Calculated properties

| Compound | Symmetry | Method | B0 [GPa] | measured |
|---|---|---|---|---|
| RbAlTiO4 | P21/m | r²SCAN+rVV10 | 94 | - |
| GdPd5PtBi | P4/mmm | r2SCAN meta-GGA | 145 | - |
| W2IrB2 | Immm | r2SCAN meta-GGA | 355 | - |
| LaEuNi4P4 | P4/mmm | r2SCAN meta-GGA | 111 | - |
| LuVO4 | P4/nbm | r2SCAN meta-GGA | 163 | LuVO4 (I41/amd): bulk modulus 147 GPa (powder, high-pressure X-ray diffraction in methanol-ethanol) |
| KMgVO4 | R-3 | r2SCAN meta-GGA | 62 | - |
| Nb2CBi2 | P-3m1 | r2SCAN meta-GGA | 38 | - |
| MgRhF6 | R-3 | r2SCAN meta-GGA | 34 | - |
| ZrCd3 | Pm-3m | r2SCAN meta-GGA | 86 | - |
| Hf2CrRe3 | P63/mmc | GGA-PBE | 244 | - |
| Y2Ni3B6 | Cmmm | GGA-PBE | 187 | - |
| WRh6Pt2Zn | P2/m | r2SCAN meta-GGA | 258 | - |
| VO(OH) | Pna21 | r²SCAN+rVV10 | 164 | - |
| Sc2CoAl4Si2 | I4/mmm | r2SCAN meta-GGA | 110 | - |
| K2NiO2 | I4/mmm | r2SCAN meta-GGA | 34 | - |
| La3Ga | Pm-3m | r2SCAN meta-GGA | 41 | - |